crystal	symmetry	case	functional	remark	calculated band gap by G0W0 [eV]	measured
Pb3Ti2O7	I4/mmm	against: Si	G₀W₀@r²SCAN	-	2.83	-
Cs3ScV2O8	P-3m1	-	G₀W₀@r²SCAN	-	5.52	-
Ba2SrWO6	C2/m	-	G₀W₀@r²SCAN	-	4.81	-
ZrGeTe4	Cmc2_1	-	G₀W₀@r²SCAN	-	0.66	band gap = 0.5 eV (photoresponse onset)
two-layer pseudowollastonite (CaSiO3)	-	-	G₀W₀@r²SCAN	-	7.97	-
LuYO2(O2)	Cm	-	G₀W₀@r²SCAN	-	6.38	-
RaTaO2N	P4/mmm	-	G₀W₀@r²SCAN	-	1.41	-
CsCd(NO3)Cl2	P6_3/mmc	-	G₀W₀@r²SCAN	-	7.37	-
KSmGeSe4	P2_1	against: water	G₀W₀@r²SCAN	4f levels left out	3.16	band gap = 2.2 eV
Ba2SiTe4	P2_1/m	-	G₀W₀@r²SCAN	-	2.32	-
Na2ZnBr4	Pnma	-	G₀W₀@r²SCAN	-	6.66	-
NaTlO2	R-3m	-	G₀W₀@r²SCAN	-	1.91	-
alpha-SrSiO3	C2/c	against: Si	G₀W₀@r²SCAN	-	7.85	-
Cd3SiO5	P4/nmm	-	G₀W₀@r²SCAN	-	2.90	-
Ba5Nb3O12F	P6_3/m	-	G₀W₀@r²SCAN	-	6.76	-
Sr6YSc(BO3)6	R-3	-	G₀W₀@r²SCAN	-	8.06	-
pyrite-type MgTe2	Pa-3	-	G₀W₀@r²SCAN	-	2.21	-
Tl2SnAs2Se6	P-3	-	G₀W₀@r²SCAN	-	1.13	band gap = 1.08 eV (powder, diffuse reflectance)
Mg3Si4O10(O2)	Cc	-	G₀W₀@r²SCAN	-	7.74	-
HgWO4	C2/c	-	G₀W₀@r²SCAN	-	4.08	-
defect chalcopyrite HgGa2S4	-	-	G₀W₀@r²SCAN	-	3.03	band gap = 2.84 eV (single crystal, photoelectric measurements)
MgGeAs2	I-42d	-	G₀W₀@r²SCAN	-	1.59	-
Pb3TiO5	P2_1	-	G₀W₀@r²SCAN	-	3.95	-
Ca2Nb2O7	Fd-3m	-	G₀W₀@r²SCAN	-	3.61	Ca2Nb2O7 (phase not stated): band gap = 4.3 eV (powder)
Ba2GeSi3O10	P2_1	-	G₀W₀@r²SCAN	-	7.54	-
BaSrTi2O6	I4mm	-	G₀W₀@r²SCAN	-	3.56	Ba0.5Sr0.5TiO3 (alloy, Pm-3m): optical gap = 3.2 eV (film, spin-coated at 8000 rpm on Si(100), annealed 850 C, reflectance Tauc plot)
HgRe2O8	P-3m1	-	G₀W₀@r²SCAN	-	5.66	-
ZnAlON	Pmc2_1	-	G₀W₀@r²SCAN	-	4.11	-
Ba2In2O5	Ima2	-	G₀W₀@r²SCAN	-	2.58	optical gap = 2.94 eV (at an unstated temperature, by diffuse reflectance spectroscopy, on a polycrystal)
BiInTe	Pnma	-	G₀W₀@r²SCAN	-	0.58	-
La3YO6	R-3	-	G₀W₀@r²SCAN	-	6.16	-
CdAlSbTe	Pmn2_1	against: water	G₀W₀@r²SCAN	-	1.93	-